Calculated properties

## LiMg2AtO6 (space group R3)
r²SCAN results
r²SCAN energy gap without spin-orbit interaction: 1.83 eV

## Cs2 Li1 O4 P1 (space group Cmc21, no. 36)
r²SCAN results
r²SCAN energy gap without spin-orbit interaction: 5.38 eV

## K2 O2 Pd1 (space group Immm, no. 71)
r²SCAN results
r²SCAN energy gap without spin-orbit interaction: 1.80 eV

## Be1 Cu2 S4 Si1 (space group I-42m, no. 121)
r²SCAN results
r²SCAN energy gap without spin-orbit interaction: 1.86 eV

## S5 Sb2 Sr2 (space group P21/c, no. 14)
r²SCAN results
r²SCAN energy gap without spin-orbit interaction: 2.24 eV

## K3 Lu1 O9 Si3 (space group Pmn21, no. 31)
r²SCAN results
r²SCAN energy gap without spin-orbit interaction: 4.47 eV

## As2 In1 Li1 O7 (space group C2, no. 5)
r²SCAN results
r²SCAN energy gap without spin-orbit interaction: 3.55 eV

## 9R-ZnS (space group R3m, no. 160)
r²SCAN results
r²SCAN energy gap without spin-orbit interaction: 2.75 eV
experimental value: ZnS (phase not stated): band gap = 3.6 eV (300 K)

## As3 N1 Sr6 (space group P21/c, no. 14)
r²SCAN results
r²SCAN energy gap without spin-orbit interaction: 1.11 eV

## C14H17NO6S (space group P-1, no. 2)
r²SCAN results
r²SCAN energy gap without spin-orbit interaction: 2.72 eV

## Tl2MgGeCl6 (space group R-3)
r²SCAN results
r²SCAN energy gap without spin-orbit interaction: 3.65 eV

## Rb2Zn3S4 (space group Ibam)
r²SCAN results
r²SCAN energy gap without spin-orbit interaction: 3.29 eV

## C14H16CdCl4N2 (space group P21/c)
r²SCAN results
r²SCAN energy gap without spin-orbit interaction: 2.78 eV

## La6BO6N3 (space group Cmcm)
r²SCAN results
r²SCAN energy gap without spin-orbit interaction: 1.37 eV

## C8H8F6N2O4S2 (space group Cc, no. 9)
r²SCAN results
r²SCAN energy gap without spin-orbit interaction: 4.81 eV

## Ag3 Au1 Se2 (space group R32, no. 155)
r²SCAN results
r²SCAN energy gap without spin-orbit interaction: 0.18 eV
experimental value: Ag3 Au1 Se2 (I4132): band gap = 0.9 eV (powder, diffuse reflectance)

## CeMgS3 (space group P21/m)
r²SCAN results
r²SCAN energy gap without spin-orbit interaction: 0.14 eV

## Cs2Rb2ZnAs2 (space group R-3m)
r²SCAN results
r²SCAN energy gap without spin-orbit interaction: 0.99 eV

## C8H5ClN2O2 (space group P21/c)
r²SCAN results
r²SCAN energy gap without spin-orbit interaction: 2.22 eV

## C24H16N2 (space group Cm)
r²SCAN results
r²SCAN energy gap without spin-orbit interaction: 3.06 eV

## C14H18O6 (space group P-1, no. 2)
r²SCAN results
r²SCAN energy gap without spin-orbit interaction: 3.35 eV

## Cd1 Cs4 F12 Mg3 (space group R-3m, no. 166)
r²SCAN results
r²SCAN energy gap without spin-orbit interaction: 6.38 eV

## Al2 Cl6 O1 Sn1 (space group P21/c, no. 14)
r²SCAN results
r²SCAN energy gap without spin-orbit interaction: 4.37 eV

## As1 Cd1 P1 Si1 (space group Cc, no. 9)
r²SCAN results
r²SCAN energy gap without spin-orbit interaction: 1.46 eV

## Br4 K1 Se2 (space group P1, no. 1)
r²SCAN results
r²SCAN energy gap without spin-orbit interaction: 1.87 eV

## O14 S1 Te4 Y2 (space group P-1, no. 2)
r²SCAN results
r²SCAN energy gap without spin-orbit interaction: 4.01 eV

## Ba1 Cl10 Pb4 (space group R-3m, no. 166)
r²SCAN results
r²SCAN energy gap without spin-orbit interaction: 4.04 eV

## FrRb4I5 (space group R-3m)
r²SCAN results
r²SCAN energy gap without spin-orbit interaction: 4.38 eV

## Au1 Rb5 Sb2 (space group R-3m, no. 166)
r²SCAN results
r²SCAN energy gap without spin-orbit interaction: 1.29 eV

## Al2 Na2 S6 Si1 (space group Cc, no. 9)
r²SCAN results
r²SCAN energy gap without spin-orbit interaction: 3.68 eV

## Br4 I2 K2 Ti1 (space group C2/m, no. 12)
r²SCAN results
r²SCAN energy gap without spin-orbit interaction: 1.49 eV

## As3 Ba3 Sc1 (space group P21/c, no. 14)
r²SCAN results
r²SCAN energy gap without spin-orbit interaction: 1.57 eV